DFT results

crystal & symmetry & case & functional & remark & result & lab value \\
\hline
MoReS3Se & P2/m, no. 10 & - & HSE06+D3(BJ) & - & calculated energy gap 0.00 eV & - \\
RbO8 & P4/mmm & - & HSEsol & - & density of states within about 0.4 eV of the Fermi energy 0.292 states/eV per atom & - \\
Pb2CdSeTe2 & P-3m1, no. 164 & neutral Te-on-Pb antisite defect, 24-atom cell, from the pure elements & DFT (PBEsol) & - & ΔE_f 1.26 eV & - \\
La2ScZn & P4mm, no. 99 & (110)-oriented surface, 5.0 Å film & r2SCAN meta-GGA & - & density of states within about 0.2 eV of the Fermi energy 1.203 states/eV per atom & - \\
CoI3 & R-3 & sheet, 3 layers & r2SCAN meta-GGA & - & orientationally averaged effective hole mass (harmonic average) 0.669 m_e & - \\
TiSn4S7Se3 & P3m1 & P substituting for Se (site 1 of 3), 16.7% P & PBEsol+DMFT & - & largest screened d-shell local moment in the paramagnetic phase 0.043 μB; highest instantaneous on-site magnetic moment of the d electrons 1.467 μB & - \\
Hf4O & C2/c, no. 15 & Ta substituting for Hf (14-fold site), 1 in 24 & DFT (PBEsol) & - & ΔE_sub 0.80 eV & - \\
Sc2MoAl3 & R-3m, no. 166 & neutral Sc-on-Al antisite defect, 24-atom cell & HSE06 hybrid DFT & - & density of states within about 0.4 eV of the Fermi energy 0.598 states/eV per atom & - \\
SrAuP & I4_1md, no. 109 & (100)-oriented surface, 4.3 Å film & DFT (PBEsol) & - & calculated direct band gap 0.377 eV & - \\
scheelite-type CaMoO4 & - & Na substituting for Mo, 1 in 4 & HISS & - & calculated width of the largest electronic gap close to E_F 2.799 eV; calculated ε(lowest unoccupied) − ε(highest occupied) 0.218 eV; net spin magnetization integrated over the cell 5 μB; maximum site-projected spin moment 1.231 μB & undoped CaMoO4 (I41/a): band gap 3.87 eV (powder, optical band gap) \\
Ti6CBi2 & I4/mmm, no. 139 & (101)-oriented surface, 19.4 Å film & DFT (PBEsol) & - & specific surface energy 1.29 J/m2 & - \\
V4N3 & I4/mmm & (100) surface, 6.1 Å film & DFT (PBEsol) & - & specific surface energy 1.63 J/m2 & - \\
ordered GaAs0.5Sb0.5 & P2_1, no. 4 & (100)-oriented surface, 3.8 Å film & BEEF-vdW & - & electron affinity 4.00 eV & - \\
Ga5AlN5P & Cm & neutral P-on-N antisite (site 5 of 5), 36-atom cell, from the pure elements & HSE06 hybrid DFT & doubtful: it includes the strain energy of another functional's geometry & ΔE_f 2.15 eV & - \\
V2MoAu & P4/mmm, no. 123 & (110)-oriented surface, 6.6 Å film & vdW-DF3-opt1 & doubtful: it includes the strain energy of another functional's geometry & specific surface energy 2.30 J/m2 & - \\
Nb4AlB & P4/mcc, no. 124 & (101)-oriented surface, 7.7 Å film & HSE12 & doubtful: it includes the strain energy of another functional's geometry & specific surface energy 2.84 J/m2 & - \\
Li4Ba4Bi3Sb & I4mm, no. 107 & - & SevenNet-0 (machine-learned potential) & - & isotropic shear modulus μ (Hill approximation) 15.78 GPa; VRH Young's modulus 40.54 GPa; highest phonon frequency at q = 0 for the cell used in the calculation 263.9 cm^-1; energy of mixing ΔE_mix (reference states: LiBaBi and LiBaSb, both in space group P4/nmm) 1.485 meV atom⁻¹; Poisson's ratio from the Hill-averaged bulk and shear moduli 0.285; polycrystalline longitudinal elastic wave velocity v_l 3.028 km s⁻¹ & - \\
Hf6FeSe2 & P31m, no. 157 & Cl substituting for Se, 1 in 6 & DFT (PBEsol) & - & density of states within about 0.4 eV of the Fermi energy 0.700 states/eV per atom & - \\
Nb2Ru3In & P4/mmm, no. 123 & neutral Nb-on-In antisite defect, 24-atom cell & r2SCAN meta-GGA & - & density of states within about 0.4 eV of the Fermi energy 1.005 states/eV per atom & - \\
PbZnTe2 & P3m1, no. 156 & - & r2SCAN+D3(BJ) & - & conduction-band effective mass 0.10 m_e & - \\
WAg & Cmme, no. 67 & - & SevenNet-0 (machine-learned potential) & doubtful: it relaxed to a cell whose proportions differ from the given one's by over 8% & mean atomic volume 16.7 Å³ per atom & - \\
WSSe & Pmma & neutral Se vacancy, 24-atom cell & rev-vdW-DF2 & - & calculated width of the largest electronic gap close to E_F 0.402 eV; calculated ε(lowest unoccupied) − ε(highest occupied) 0.402 eV & WSSe (P3m1): optical gap 1.84 eV (film, 1 layer, photoluminescence band centre) \\
Cs2MoF6 & P-3m1, no. 164 & K substituting for Cs, 1 in 6 & r2SCAN meta-GGA & - & net spin magnetization integrated over the cell 6 μB; maximum site-projected spin moment 1.250 μB & - \\
NaLaTi2O6 & R3, no. 146 & neutral missing Ti atom (site 1 of 2), 40-atom cell & MGGAC & - & net spin magnetization integrated over the cell 4 μB; maximum site-projected spin moment 0.734 μB & - \\
ordered Sn0.125Si0.875C & C2, no. 5 & neutral C self-interstitial, 48-atom cell, from the pure elements & AM05 & doubtful: it includes the strain energy of another functional's geometry & ΔE_f 5.50 eV & - \\
ZrMn2B2 & I4/mmm, no. 139 & - & DFT (PBEsol) & - & mean atomic volume 10.4 Å³ per atom & - \\
Ti4Rh8Ni3Pd & I4/mmm, no. 139 & - & r2SCAN meta-GGA & - & heat of formation -0.62 eV atom⁻¹ & - \\
Ba3Ti4O9 & R-3m, no. 166 & Na substituting for Ba (12-fold site), 1 in 6 & SevenNet-l3i5 (machine-learned potential) & - & ΔE_sub 1.21 eV & - \\
Ni2Si & P-62m, no. 189 & In substituting for Si (11-fold site), 1 in 9 & r2SCAN meta-GGA & doubtful: the average over energy may be far from the value at the Fermi level itself, and can even change the other way & density of states within about 0.4 eV of the Fermi energy 0.378 states/eV per atom & - \\
CaSb2O4 & C2/m, no. 12 & sheet, 2 layers & EV93 & - & electron affinity 1.53 eV & - \\
Cu4ZnSn & F-43m & As substituting for Sn, 1 in 4 & r2SCAN+rVV10 & doubtful & ΔE_sub 0.67 eV & - \\
Na2MnZrSe4 & P2/m, no. 10 & - & DFT (PBEsol) & not the ground state & calculated ε(lowest unoccupied) − ε(highest occupied) 0.000 eV & - \\